{"formula": "K2TiSi3O9", "sg": "R3", "xc": "r2SCAN", "V/N [Å³ per atom]": 14.4, "measured": "volume 14.32 Å³/atom (diffraction)"}
{"formula": "Y2RhGe", "sg": "P21/m", "xc": "r2SCAN", "elastic shear modulus [GPa]": 30, "Young's modulus of elasticity [GPa]": 81}
{"formula": "Na3SrMnN3", "sg": "R-3", "xc": "HSE06", "theoretical direct band gap [eV]": 2.21}
{"formula": "K2EuWO4(PO4)", "sg": "Ibca", "xc": "r2SCAN", "remark": "the magnetic order is undecided", "largest local moment [μ_B]": 5.96, "μ_0M_s [T]": 0.33, "energy of the lowest non-ferromagnetic order relative to the ferromagnetic state [meV per magnetic atom]": 0.0}